First-principles data

According to PBEsol, rhombohedral MgSi2 [R-3m] (uniaxial strain ε = -0.8% along [0001]) has a density of states within about 0.2 eV of the Fermi level of 0.272 states/eV per atom, a mean Fermi velocity of 7.897 10⁵ m/s, an energy relative to the unstrained cell of 0.380 meV/atom and a uniaxial stress, positive in tension of -0.798 GPa.
Experimentally, Pd2Si (P-62m) has a plasma energy of 2.8 eV (Drude fit to optical constants). According to PBE, Pd2Si [I4/mmm] has a density of states within about 0.2 eV of the Fermi level of 0.419 states/eV per atom, a mean Fermi velocity of 7.143 10⁵ m/s, a Drude plasma energy (mean over directions) of 6.754 eV, a Drude plasma energy (in the basal plane) of 5.919 eV, a Drude plasma energy (along c) of 8.171 eV and a resistivity times mean free path, ρλ (mean over directions) of 10.20 10⁻¹⁶ Ω m².
At the r2SCAN level, orthorhombic AgInCuSn [Pmn21] shows a density of states within about 0.2 eV of the Fermi level of 0.343 states/eV per atom.
According to WC, cubic Ru3ZnN [Pm-3m] has a density of states within about 0.2 eV of the Fermi level of 0.950 states/eV per atom.